barium nickel tantalate (No. 164) by revPBE (remark: of the electrons alone, at long wavelengths) => refractive index 2.30, birefringence δ 0.0101
monoclinic chromium trichloride by vdW-DF3-opt2 => length of lattice vector a 5.946 Å, lattice parameter b 10.294 Å, unit-cell edge length c 6.031 Å, ∠(a, c) 108.61 degrees; vs observed: a = 5.967, b = 10.332, c = 6.131 Å (single crystal, 293 K, single-crystal X-ray diffraction, on the paper's own axes)
gallium antimonide, lattice parameters and atomic positions from r2SCAN+rVV10 by evGW0 => calculated E$_{g}$ (direct) 0.99 eV; vs observed: band gap 0.67 eV
carlinite (thallous sulfide) by vdW-DF-cx => ΔH$_{f}$ -0.34 eV/atom; vs observed: Tl2S (R-3): formation enthalpy -97.1 kJ/mol (298 K)
potassium iodide (No. 225) by BLYP => B$_{0}$ 9 GPa; vs observed: bulk modulus 12 GPa (295 K, average of room-temperature measurements in Landolt-Börnstein)
rhodium sesquioxide (No. 167) by vdW-DF3-opt2 => length of lattice vector a 5.153 Å, unit-cell edge length c 13.859 Å; vs observed: a = 5.11, c = 13.82 Å (corundum type)
lithium calcium aluminum fluoride (LiCAF) by r2SCAN0 => calculated E$_{g}$ (direct) 11.66 eV; vs observed: band gap 12.65 eV (single crystal, synchrotron VUV reflection and luminescence excitation spectra)
europium hexaboride (No. 221) by optB86b-vdW => length of lattice vector a 4.145 Å; vs observed: a = 4.186 Å (CaB6 type, 300 K)
europium(II) tungstate (No. 88) by HSE06+D3 (remark: D3 may have made this false) => spin magnetic moment of Eu 6.79 μ_B, spin magnetic moment of W 0.01 μ_B
Co2FeGa (Fm-3m) by r2SCAN meta-GGA => length of lattice vector a 5.677 Å; vs observed: a = 5.741 Å (polycrystal, 295 K, powder X-ray diffraction)
Mn3 Sn1 (No. 194) by RPBE => spin magnetic moment of Mn 3.26 μ_B; vs observed: ordered moment 2.54 μB (single crystal, for Mn, single-crystal neutron diffraction at 300 K)
rock-salt TiN (Fm-3m) by SCAN => total magnetic moment per atom 0.00 μB per atom
CeCo3B2 (P6/mmm) by vdW-DF2 => length of lattice vector a 5.162 Å, unit-cell edge length c 3.082 Å; vs observed: a = 5.058 Å (298 K)
TbFeO3 (Pnma) by r2SCAN+D3 (remark: 4f moments left out) => spin magnetic moment of Fe 3.79 μ_B; vs observed: ordered moment 4.8 μB (for Fe, 97 K)
cobalt diphosphide (No. 14), geometry optimized with r2SCAN by B3LYP => calculated E$_{g}$ (direct) 1.21 eV; vs observed: band gap 0.34 eV (powder, temperature dependence of resistivity)
zinc tungstate (No. 13) by DFT (PBEsol) => volume 10.9 A^3/atom; vs observed: volume 11.07 Å³/atom (293 K, diffraction)